DFT results

formula & symmetry & observed & functional & remark & formation energy [eV per atom] \\
\hline
Sr4VTaO8 & Cmmm & - & PBE+U & - & -3.23 \\
Tm2Co17B3 & R-3m & - & GGA-PBE & - & -0.09 \\
GaBNAs & Pmm2 & - & GGA-PBE & doubtful: it includes the strain energy of another functional's geometry & -0.03 \\
Ca2ZrTiO6 & Amm2 & - & r2SCAN+rVV10 & doubtful: it includes the strain energy of another functional's geometry & -3.48 \\
ScTaV2Re2 & Imm2 & - & DFT-LDA & - & -0.28 \\
Ba2TiSnO6 & Fm-3m & - & GGA-PBEsol & - & -2.77 \\
Zr2Mo3C3Sn2 & P3m1 & - & PET-MAD-S 1.6 (machine-learned potential) & doubtful: it includes the strain energy of another functional's geometry & 0.49 \\
rock-salt lithium chloride & Fm-3m & formation enthalpy = -2.117 eV/atom (compiled standard enthalpy) & SevenNet-0 (machine-learned potential) & - & -1.87 \\
Ni3ZnN & Pm-3m & - & PET-OMat-S (machine-learned potential) & - & -0.17 \\
YBi2 & Cmce & - & GGA-PBE & - & -0.56 \\
PbGe3 & Cm & - & MACE-MPA-0 (machine-learned potential) & - & 0.15 \\
indium monoantimonide (InSb) & P63/mmc & InSb (cubic, F-43m): formation enthalpy = -30.5 kJ/mol, or -0.158 eV/atom (298 K) & PET-OMat-S (machine-learned potential) & - & 0.05 \\
GaSbSeTe2 & R3m & - & DFT-LDA & - & -0.20 \\
SnGeSSe & R3m & - & DFT-LDA & - & -0.35 \\
HfSn3S5Se3 & Pm & - & PBE+D3(BJ) & - & -0.72 \\
Ta3CN2 & Ima2 & - & GGA-PBE & doubtful: it includes the strain energy of another functional's geometry & -0.90 \\
Al4Se3S & P3m1 & - & DFT-LDA & - & -0.81 \\
barium iron tantalate (Ba2FeTaO6) & P4/mmm & - & WC & not the ground state; doubtful: it includes the strain energy of another functional's geometry & -2.65 \\
distrontium nitride (Sr2N) & R-3m & - & DFT-LDA & - & -1.02 \\
K4BiSbO5 & Amm2 & - & MACE-MPA-0 (machine-learned potential) & - & -1.46 \\
GeSn3O4 & Cm & - & r2SCAN+rVV10 & doubtful: it includes the strain energy of another functional's geometry & -1.27 \\
HfPtTe4 & P2/m & - & rev-vdW-DF2 & - & -0.48 \\
Co4InGe & P-6m2 & - & SevenNet-l3i5 (machine-learned potential) & - & 0.09 \\
PbSc2TiO6 & R32 & - & GGA-PBE & - & -2.69 \\